Calculated properties

Q: What does r²SCAN give for YGaIn4N6 (P3, no. 143)?
A: The calculated smallest valence-to-conduction band gap at the same k-point is 1.056 eV.

Task: estimate the r2SCAN+rVV10 result for Al5Cu4Rh (C2/m, no. 12) (+4.5% biaxial strain parallel to (010)).
Answer: calculated electronic band gap 0.0 eV

Task: estimate the GGA-PBEsol result for Co4Pd4Pt5 (I4/m).
Answer: net magnetization 0.8 μ_B/atom

Task: estimate the GGA-PBEsol result for Nb4B2PtSe (P-6m2, no. 187).
Answer: calculated electronic band gap 0.0 eV

Q: What does r²SCAN give for molybdenum(IV) oxide (Fm-3m, no. 225)?
A: The net magnetization is 0.7 μ_B/atom.

When unstrained CdSiO3 (P21/c) is measured, the band gap is 5.1 eV (powder, 10 K, synchrotron UV-VUV luminescence excitation edge).
Q: What does r²SCAN give for parawollastonite-type cadmium metasilicate (uniaxial strain ε = -1% along [010])?
A: The calculated smallest valence-to-conduction band gap at the same k-point is 3.368 eV.

Task: estimate the HSE result for Ca4Ni4Al (C2/m) (+0.75% biaxial strain in the (010) plane).
Answer: mean atomic volume 21 Å³/atom

Q: What does r²SCAN give for VPdAu6 (C2/m)?
A: The mean bond length between the V site and its 12 nearest neighbours is 2.878 Å.

Q: What does HSE give for Ag2GeSSe2 (Cmc21) (-2.4% biaxial strain in the (001) plane)?
A: The calculated electronic band gap is 1.0 eV.

Q: What does rev-vdW-DF2 give for SiSSe (P21/c, no. 14) (uniaxial strain ε = +1% along [001])?
A: The me* is 0.77 m_0.

Q: What does r²SCAN give for RbNCO (R3m, no. 160)?
A: The lowest Γ-point phonon frequency excluding acoustic modes (imaginary reported as negative) is 108.1 1/cm, the relative permittivity εr (electronic contribution, averaged over directions) is 1.990, the zero-frequency electronic refractive index (directional average) is 1.411 and the optical anisotropy Δn (ne − no) is 0.196.

Q: What does MACE-MPA-0 (machine-learned potential) give for Sn3CuAgAu7 (Imm2, no. 44) (uniaxial strain ε = -2.4% along [010])?
A: The mean atomic volume is 19 Å³/atom.